Simulation summary

According to PET-OMAD-S (machine-learned potential), Ag<sub>2</sub>Ga<sub>2</sub>GeO<sub>6</sub> (C2/m) (pressure: 6 GPa) (remark: without LO-TO splitting) has a highest phonon wavenumber at q = 0 (without LO–TO splitting) of 651 cm-1. According to HISS, L12 Rh<sub>3</sub>V (+2.4% axial strain along [001] at fixed cross-section) (remark: without LO-TO splitting) has a highest phonon wavenumber at q = 0 (without LO–TO splitting) of 252 cm-1. According to r2SCAN meta-GGA, BaCoNiP<sub>2</sub> (I-4m2) (remark: without LO-TO splitting) has a highest phonon wavenumber at q = 0 (without LO–TO splitting) of 354 cm-1. At the DFT (PBEsol) level, Al<sub>2</sub>Pd (Fm-3m) (remark: without LO-TO splitting) shows a highest phonon wavenumber at q = 0 (without LO–TO splitting) of 283 cm-1. At the HSE06 hybrid DFT level, CoN (F-43m) (-1.5% uniaxial strain along [110]) (remark: without LO-TO splitting) shows a highest phonon wavenumber at q = 0 (without LO–TO splitting) of 688 cm-1. At the DFT (PBEsol) level, AsCs<sub>2</sub>Li<sub>4</sub>Sb (Pmm2) (remark: without LO-TO splitting) shows a highest phonon wavenumber at q = 0 (without LO–TO splitting) of 432 cm-1. According to r2SCAN meta-GGA, Li2O (Pnma) (+2.4% biaxial strain in the (001) plane, other dimensions held) (remark: without LO-TO splitting) has a highest phonon wavenumber at q = 0 (without LO–TO splitting) of 665 cm-1. In the lab, unstrained Li2O (antifluorite, Fm-3m) shows a highest zone-centre phonon of 520 cm⁻¹ (powder, Raman spectroscopy). According to r2SCAN meta-GGA, CrMo<sub>2</sub>W (F-43m) (remark: without LO-TO splitting) has a highest phonon wavenumber at q = 0 (without LO–TO splitting) of 264 cm-1.